{"compound": "SbS", "space_group": "P63/mmc", "method": "DFT-PBEsol", "electronic density of states near the Fermi level (within about 0.2 eV) [states/eV per atom]": 0.426, "Fermi-surface average of v_F [10⁵ m/s]": 9.030}
{"compound": "ordered Hf0.5Zr0.5Se2", "space_group": "I-4m2", "system": "+1.5% uniaxial strain along [001]", "method": "DFT-PBEsol", "remark": "without LO-TO splitting", "highest Γ-point phonon frequency [cm-1]": 207}
{"compound": "hcp cobalt", "space_group": "P63/mmc", "method": "DFT (LDA)", "mean atomic volume [Å³ per atom]": 10.1, "expt.": "volume 11.07 Å³/atom (diffraction)"}
{"compound": "La5LuO9", "space_group": "P3m1", "method": "MACE-MPA-0+D3(BJ) (machine-learned potential)", "C11 [GPa]": 182.9, "C12 [GPa]": 136.0, "C13 [GPa]": 83.28, "C33 [GPa]": 135.6, "C44 [GPa]": 61.60}
{"compound": "PZT 50/50", "space_group": "I4mm", "system": "+1.5% biaxial strain in the (001) plane", "method": "GLLB-SC", "computed minimum direct energy gap [eV]": 4.180}
{"compound": "SnSeTe", "system": "sheet", "method": "DFT-PBE", "electronic density of states near the Fermi level (within about 0.2 eV) [states/eV per atom]": 0.621}
{"compound": "Fe4CoPt5", "space_group": "P4/mmm", "method": "DFT-PBEsol", "net magnetic moment μ [μB/atom]": 1.51}
{"compound": "MnFePd", "space_group": "P3m1", "method": "DFT (LDA)", "remark": "not the ground state", "net magnetic moment μ [μB/atom]": 2.03}
{"compound": "CaSrTi2O6", "space_group": "P4mm", "method": "WC", "remark": "doubtful", "conduction-band effective mass [m0]": 0.56}
{"compound": "Tl2TeCl6", "space_group": "Fm-3m", "system": "+2% uniaxial strain along [001]", "method": "DFT (LDA)", "ΔE vs. the undeformed cell [meV atom⁻¹]": 0.693, "σ_uniaxial (tensile > 0) [GPa]": 0.502}
{"compound": "YSc2Al2N5", "space_group": "R3m", "method": "RPBE", "directional harmonic mean hole mass ⟨1/m_h*⟩⁻¹ [m0]": 0.437}
{"compound": "zinc sulphide", "space_group": "P63mc", "system": "-0.8% biaxial strain in the (0001) plane", "method": "DFT-PBEsol", "mean atomic volume [Å³ per atom]": 19.0, "expt.": "unstrained ZnS (10-layer polytype, P63mc): volume 19.76 Å³/atom (diffraction)"}
{"compound": "BaCdF2Cl2", "space_group": "R-3m", "method": "DFT-PBE", "conduction-band effective mass [m0]": 0.70}
{"compound": "wurtzite gallium(III) arsenide", "method": "LAK", "computed minimum direct energy gap [eV]": 0.978, "expt.": "GaAs (F-43m): band gap 1.43 eV (bulk)"}
{"compound": "ordered GeS0.25Se0.75", "space_group": "Pm", "system": "-0.8% biaxial strain in the (001) plane", "method": "rev-vdW-DF2", "remark": "doubtful", "directional harmonic mean hole mass ⟨1/m_h*⟩⁻¹ [m0]": 0.437}
{"compound": "TlMnZrF7", "space_group": "Cmcm", "method": "DFT-r2SCAN", "largest single-site spin moment (m_max) [μ_B]": 4.650}
{"compound": "PbSiAs2", "space_group": "R3m", "method": "MACE-MPA-0+D3(BJ) (machine-learned potential)", "mean atomic volume [Å³ per atom]": 27.2}
{"compound": "rutile germania", "system": "-0.8% uniaxial strain along [100]", "method": "DFT-PBE", "cell length c [Å]": 2.910, "ρ [g/cc]": 5.952, "mean nearest-neighbour (NN) spacing [Å]": 1.901, "minimum first-shell coordination distance d_min of Ge [Å]": 1.901, "longest Ge bond length in the first coordination shell [Å]": 1.945, "strain averaged over the two transverse directions [%]": 0.242, "expt.": "unstrained GeO2 (P42/mnm): a = 4.407, c = 2.862 Å (powder); unstrained GeO2 (tetragonal, P42/mnm): density 6.24 g/cm³"}
{"compound": "TaVN2", "space_group": "P3m1", "system": "-1% uniaxial strain along [0001]", "method": "DFT-r2SCAN", "mean atomic volume [Å³ per atom]": 11.3}
{"compound": "cobalt iodide", "space_group": "P-3m1", "method": "r²SCAN+rVV10", "net magnetic moment μ [μB/atom]": 0.91}
{"compound": "WC-type niobium mononitride", "system": "+1% uniaxial strain along [1-100]", "method": "DFT-PBEsol", "remark": "without LO-TO splitting", "highest Γ-point phonon frequency [cm-1]": 543}
{"compound": "Hf4CN3", "space_group": "R-3m", "system": "+3% uniaxial strain along [0001]", "method": "DFT-PBEsol", "mean atomic volume [Å³ per atom]": 11.7}
{"compound": "SnSi5C6", "space_group": "Cm", "system": "-1.2% biaxial strain in the (001) plane", "method": "DFT-r2SCAN", "directional harmonic mean hole mass ⟨1/m_h*⟩⁻¹ [m0]": 0.524}
{"compound": "SbB2As3", "space_group": "P-6m2", "method": "DFT (LDA)", "electronic density of states near the Fermi level (within about 0.4 eV) [states/eV per atom]": 0.177}
{"compound": "CsPbBr2Cl", "space_group": "P4/mmm", "system": "-2% biaxial strain in the (110) plane", "method": "PET-MAD-S 1.6 (machine-learned potential)", "ΔE vs. the undeformed cell [meV atom⁻¹]": 3.640, "average in-plane normal stress (+ tensile, − compressive) [GPa]": -0.754}
{"compound": "NaLaZr2O6", "space_group": "Imm2", "system": "+1% uniaxial strain along [010]", "method": "DFT-PBEsol", "ΔE vs. the undeformed cell [meV atom⁻¹]": 0.877, "σ_uniaxial (tensile > 0) [GPa]": 2.317}
{"compound": "MnFe", "space_group": "P4/mmm", "system": "-3% biaxial strain in the (100) plane", "method": "PET-OMat-S (machine-learned potential)", "remark": "without LO-TO splitting", "highest Γ-point phonon frequency [cm-1]": 267}
{"compound": "ordered Mg0.5Zn0.5O", "space_group": "P-6m2", "method": "SevenNet-l3i5+D3(BJ) (machine-learned potential)", "mean atomic volume [Å³ per atom]": 11.3}
{"compound": "FeMoPBi", "space_group": "P3m1", "method": "DFT (LDA)", "density of states at the Fermi level [states/eV per atom]": 0.640, "Fermi-surface average of v_F [10⁵ m/s]": 2.381, "largest single-site spin moment (m_max) [μ_B]": 0.000}
{"compound": "CoTi", "space_group": "Pm-3m", "method": "AM05", "computed energy band gap [eV]": 0.00, "expt.": "band gap 0 eV (a metal, no gap)"}
{"compound": "Ba2SnTiO6", "space_group": "P4/mmm", "system": "-3% biaxial strain in the (001) plane", "method": "DFT (LDA)", "computed energy band gap [eV]": 1.79}
{"compound": "GeTiO3", "space_group": "P4mm", "method": "vdW-DF", "mean atomic volume [Å³ per atom]": 13.8}